Computed values

## tetragonal Fe2Co3Ni3 [P-4m2]
EAM (force field) results
volume: 11.2 Å³/atom

## orthorhombic ordered InP0.5As0.25Sb0.25 [Pmm2], +1.5% uniaxial strain parallel to [010]
PBE+D4 results
volume: 28.9 Å³/atom

## C15 ZrNi2, pressure: 3 GPa
PBEsol results
volume: 13.3 Å³/atom
measured: ZrNi2 (Fd-3m) at ambient pressure: volume = 13.84 Å³/atom (diffraction)

## hexagonal NbTa2C3 [P-62m], pressure: 10 GPa
r2SCAN results
volume: 11.2 Å³/atom

## orthorhombic ordered MgSe0.25Te0.75 [Pmm2]
LDA results
volume: 31.2 Å³/atom

## hexagonal LiY2ZnIn2 [P-6m2]
PET-OMat-S (machine-learned potential) results
volume: 23.3 Å³/atom

## PtMnSb [I-4m2]
PBE results
remark: not the ground state
volume: 20.3 Å³/atom
measured: PtMnSb (F-43m): volume = 19.81 Å³/atom (diffraction)

## tetragonal RuIn3 [P4_2/mnm]
PBEsol results
volume: 21.9 Å³/atom

## tetragonal Ni3Ru4 [I4/mmm]
PBEsol results
volume: 12.2 Å³/atom

## zinc-blende GaAs [F-43m], +1.6% uniaxial strain along [110]
bond-order (force field) results
volume: 22.9 Å³/atom
measured: unstrained GaAs (F-43m): volume = 22.59 Å³/atom (diffraction)

## MgNiTi2O6 [R3], -1% biaxial strain in the (0001) plane
SevenNet-l3i5+D3(BJ) (machine-learned potential) results
volume: 10.1 Å³/atom

## BaFe2P2 [I4/mmm]
r2SCAN results
volume: 17.7 Å³/atom
measured: volume = 18.35 Å³/atom (diffraction)